{"formula": "InGa2Al3As6", "sg": "P3m1", "xc": "GFN1-xTB (tight binding)", "volume [Å³ per atom]": 23}
{"formula": "Ru3Si2B2", "sg": "Cmmm", "xc": "TM", "volume [Å³ per atom]": 11}
{"formula": "beta-MoSi2", "sg": "P6_222", "case": "-1% uniaxial strain along [11-20]", "xc": "PET-MAD-S 1.6 (machine-learned potential)", "volume [Å³ per atom]": 13, "expt.": "unstrained MoSi2 (I4/mmm): volume 13.42 Å³/atom (diffraction)"}
{"formula": "ordered GaTe0.625Se0.375", "sg": "Pm", "case": "Pm order with 53% unlike pairs", "xc": "rev-vdW-DF2", "volume [Å³ per atom]": 29}
{"formula": "In7NAs6", "sg": "R3m", "xc": "r2SCAN", "volume [Å³ per atom]": 27}
{"formula": "Ca2ZnO3", "sg": "P-3m1", "xc": "rigid-ion Morse (force field)", "volume [Å³ per atom]": 12}
{"formula": "C4H8N2S2", "sg": "C2/c", "xc": "PET-MAD-S 1.6+D3(BJ) (machine-learned potential)", "volume [Å³ per atom]": 9, "expt.": "volume 9.57 Å³/atom (273 K, diffraction)"}
{"formula": "Ag10Au2In3Bi", "sg": "Pmmm", "xc": "PBEsol", "volume [Å³ per atom]": 18}
{"formula": "ScBi3Sb2Se9", "sg": "P3m1", "xc": "r²SCAN+D3(BJ)", "volume [Å³ per atom]": 28}
{"formula": "Gd3Cu8Ga4", "sg": "P6_3mc", "xc": "PBE+U", "volume [Å³ per atom]": 17}
{"formula": "AgAu5In4Sb4", "sg": "P-1", "case": "at 6 GPa", "xc": "r2SCAN", "volume [Å³ per atom]": 22}
{"formula": "PdS", "sg": "P6_3/mmc", "case": "-2% biaxial strain in the (0001) plane", "xc": "MACE-MPA-0 (machine-learned potential)", "volume [Å³ per atom]": 17, "expt.": "unstrained PdS (P42/m): volume 17.07 Å³/atom (diffraction)"}
{"formula": "BaSr2CaSn2Ti2O12", "sg": "R3m", "xc": "MACE-MPA-0 (machine-learned potential)", "volume [Å³ per atom]": 13}
{"formula": "Ti3Co3Ge2Si", "sg": "P-62m", "xc": "PBEsol", "volume [Å³ per atom]": 13}
{"formula": "L21 TiNi2Ga", "xc": "SevenNet-0 (machine-learned potential)", "volume [Å³ per atom]": 13, "expt.": "volume 12.71 Å³/atom (diffraction)"}
{"formula": "WHf3S4Se4", "sg": "Cc", "xc": "PET-MAD-S 1.6 (machine-learned potential)", "volume [Å³ per atom]": 23}
{"formula": "TiMo3Se6Te2", "sg": "Imm2", "case": "+2.25% biaxial strain in the (010) plane", "xc": "rev-vdW-DF2", "volume [Å³ per atom]": 23}
{"formula": "ordered Hg0.2Mg0.8S", "sg": "I-4", "xc": "HSE06", "volume [Å³ per atom]": 23}
{"formula": "Ti2Ir", "sg": "I4/mcm", "xc": "PET-OMAD-S (machine-learned potential)", "volume [Å³ per atom]": 16}
{"formula": "Co2Pt", "sg": "P-3m1", "case": "+2% biaxial strain in the (0001) plane", "xc": "WC", "volume [Å³ per atom]": 13}
{"formula": "Ti6Al2O", "sg": "P-3m1", "case": "at 6 GPa", "xc": "LAK", "volume [Å³ per atom]": 15}
{"formula": "Pb3ZnSe4", "sg": "R-3m", "xc": "r2SCAN", "volume [Å³ per atom]": 27}
{"formula": "Mg4SSe2Te", "sg": "I-42m", "xc": "PET-MAD-S 1.6 (machine-learned potential)", "volume [Å³ per atom]": 27}
{"formula": "RbCrSe2", "sg": "R-3m", "xc": "r2SCAN", "volume [Å³ per atom]": 25}
{"formula": "Y2C3N6", "sg": "C2/m", "case": "+1.2% biaxial strain in the (001) plane", "xc": "PBEsol", "volume [Å³ per atom]": 13}
{"formula": "ordered Ga0.875Al0.125N", "sg": "Cm", "case": "at 4 GPa", "xc": "CHGNet 0.3.0 (machine-learned potential)", "volume [Å³ per atom]": 11}
{"formula": "Zn4SiGe3O12", "sg": "Cm", "case": "+2% biaxial strain in the (010) plane", "xc": "r2SCAN", "volume [Å³ per atom]": 13}
{"formula": "ZnMoN2", "sg": "P-3m1", "xc": "r2SCAN", "volume [Å³ per atom]": 10}
{"formula": "Lu2W2C3", "sg": "C2/m", "xc": "SevenNet-l3i5 (machine-learned potential)", "volume [Å³ per atom]": 14}
{"formula": "ordered Mg0.5Hg0.5Se", "sg": "P1", "xc": "r2SCAN", "volume [Å³ per atom]": 28}
{"formula": "L12 PtCu3", "case": "-1% biaxial strain in the (110) plane", "xc": "PBEsol", "volume [Å³ per atom]": 12}
{"formula": "Y2Zr2O7 pyrochlore", "case": "+1.2% uniaxial strain along [001]", "xc": "r2SCAN", "volume [Å³ per atom]": 13}